First-principles data

Compound & Symmetry & System & Method & Remark & Result & observed \\
\hline
γ-Ge₃N₄ & - & - & r2SCAN & doubtful: it includes the strain energy of another functional's geometry & energy of formation -0.09 eV per atom & Ge3N4 (phase not stated): formation enthalpy -15.7 kcal/mol, or -0.0973 eV/atom (298 K) \\
Y₃Si₂Cl & P3̄m1 & - & LDA & doubtful: it includes the strain energy of another functional's geometry & energy of formation -1.08 eV per atom & - \\
HfZrCl₈ & P2 & - & PBE+D3(BJ) & doubtful & mean electron mass 6.51 electron masses & - \\
Sr₂HfZrO₆ & P4/mbm & - & PBEsol & doubtful & hole mass (harmonic mean over directions) 2.463 m_e & - \\
CrSn₉O₂₀ & C2/m & - & PBE+U & - & energy of formation -2.08 eV per atom & - \\
NaSb & P2₁/c & biaxial ε∥ = -2.4%, (100) plane & PET-MAD-S 1.6+D3(BJ) (machine-learned potential) & - & volume 27.4 Å³ per atom & unstrained NaSb (P21/c): volume 29.80 Å³/atom (diffraction) \\
In₂GaAlSb₄ & Cm & biaxial ε∥ = +4.5%, (001) plane & MACE-MPA-0 (machine-learned potential) & - & volume 34.3 Å³ per atom & - \\
Na₂YAuF₆ & Fm3̄m & - & revPBE & - & volume 19.8 Å³ per atom & - \\
KGaSe2 & I-42d & +2.4% biaxial strain in the (001) plane & RPBE & - & volume 32.7 Å³ per atom & - \\
TiSi₂O₆ & C222 & +1.5% [001]/[100] shear strain & PET-OMat-S (machine-learned potential) & - & energy relative to the unstrained cell 0.229 meV/atom; shear stress 0.290 GPa & - \\
HgZnSeTe & R3m & - & LDA & doubtful & elastic constant C44 17.23 GPa; Poisson's ratio (Hill average) 0.344; longitudinal speed of sound in a polycrystal 3.409 km/s; transverse speed of sound in a polycrystal 1.664 km/s; elastic Debye temperature 184.1 K & - \\
Na9Sn4 & Cmcm & +1% biaxial strain in the (001) plane & r2SCAN & - & density of states within about 0.4 eV of the Fermi level 0.282 states/eV per atom; energy relative to the unstrained cell 1.007 meV/atom; mean in-plane stress, positive in tension 0.567 GPa & - \\